crystal  symmetry  case  experimental value  method  ionization potential (IP) [eV]
alpha-GeSe  Pnma  two-dimensional (2D) nanosheet, 4 layers  GeSe (orthorhombic (GeS-type, Pnma)): ionisation energy 5.47 eV (photoemission)  HSE06@PBE  4.81